Calculated properties

crystal	symmetry	case	method	remark	result	lab value
orthorhombic Ta₄CoAl₇	Imm2	-	MACE-MPA-0 (machine-learned potential)	-	frequency of the lowest Γ-point optical mode (negative values denote imaginary frequencies) 73.32 1/cm	-
ilmenite-type manganese metastannate	-	under 9 GPa	PBEsol	doubtful: the gap is so narrow that the bands may be crossed or inverted	calculated Eg^dir 0.070 eV	-
monoclinic Co₅SbO₁₂	C2/m	shear strain of +2.25% between the [010] and [001] directions	LDA	-	net magnetic moment μ 0.16 μB/atom	-
orthorhombic tantalum(V) oxide	Pmmn	biaxially strained by +2.25% in the (001) plane, cell otherwise fixed	LDA	doubtful: it includes the strain energy of another functional's geometry	strain energy 33.45 meV atom⁻¹	-
Ruddlesden-Popper Sr2ZrO4	I4/mmm	-4.5% biaxial strain in the (001) plane, other dimensions held	GLLB-SC	doubtful	CBM effective mass 0.57 m₀	-
stannite Cu₂HgGeS₄	-	-	PBEsol	-	density 5.626 g/cm3; mean nearest-neighbor separation 2.301 Å; lattice parameter a 5.461 Å; c-axis lattice parameter 10.46 Å; Hg-site bond length averaged over the 4 nearest neighbours 2.546 Å	density 5.5339 g/cm³ (low-temperature tetragonal, calculated from X-ray cell), a = 5.487, c = 10.542 Å (diffraction)
kappa-Fe₃AlC	-	-	r2SCAN	-	density 6.283 g/cm3; mean nearest-neighbor separation 2.054 Å; lattice parameter a 3.793 Å; Fe-site bond length averaged over the 2 nearest neighbours 1.897 Å	a = 3.758 Å (CaTiO3 type)
orthorhombic ordered HgS₀.₅Se₀.₅	Amm2	cell parameters taken from Pb₂SSe	rev-vdW-DF2	-	mean nearest-neighbor separation 2.631 Å; Hg-site bond length averaged over the 5 nearest neighbours 2.971 Å	-